First-principles data

[r²SCAN] W5Mo2N7 (space group P-6m2), at 2 GPa: volume per atom = 10 A^3/atom
[rev-vdW-DF2] Ag2HfMoF12 (space group Cmmm), at 1.5 GPa (remark: doubtful): volume per atom = 15 A^3/atom
[GFN1-xTB (tight binding)] InGaN2 (space group Cm), -0.8% uniaxial strain along [100]: volume per atom = 15 A^3/atom
[PET-MAD-S 1.6 (machine-learned potential)] TlNbSn2 (space group P6_3mc): volume per atom = 24 A^3/atom
[PBEsol] Sn2HfRuO6 (space group P4/mmm): volume per atom = 13 A^3/atom
[PET-OMat-S (machine-learned potential)] scandium aluminate (ScAlO3) (space group R3c): volume per atom = 10 A^3/atom; vs measured: ScAlO3 (Pnma): volume 9.30 Å³/atom (293 K, diffraction)
[PET-OMat-S (machine-learned potential)] Cs2Ge2Br3I3 (space group Cm): volume per atom = 43 A^3/atom
[PBE+D3(BJ)] CsSnBr2I (space group Amm2), -1% uniaxial strain along [001]: volume per atom = 42 A^3/atom
[PET-OMat-S (machine-learned potential)] Ag2NiSn (space group Pmmn): volume per atom = 17 A^3/atom
[PBE] IrNi3Si4 (space group Pm): volume per atom = 13 A^3/atom
[PBE] 4H-ZnS (space group P63mc), +0.5% biaxial strain in the (0001) plane: volume per atom = 21 A^3/atom; vs measured: unstrained ZnS (4-layer polytype, P63mc): volume 19.81 Å³/atom (diffraction)
[MACE-MPA-0 (machine-learned potential)] KLaZr2O6 (space group Pmm2), at 6 GPa: volume per atom = 14 A^3/atom
[PET-OMat-S (machine-learned potential)] aluminum antimonide (AlSb): volume per atom = 30 A^3/atom; vs measured: volume 28.86 Å³/atom (diffraction)
[MACE-MPA-0 (machine-learned potential)] HTaO3 (space group R-3c): volume per atom = 9 A^3/atom
[PBEsol] CaMnBi2 (space group P4/nmm), -3% biaxial strain in the (110) plane: volume per atom = 25 A^3/atom; vs measured: unstrained CaMnBi2 (P4/nmm): volume 28.05 Å³/atom (diffraction)
[PBE] Ge7C (space group P-43m): volume per atom = 21 A^3/atom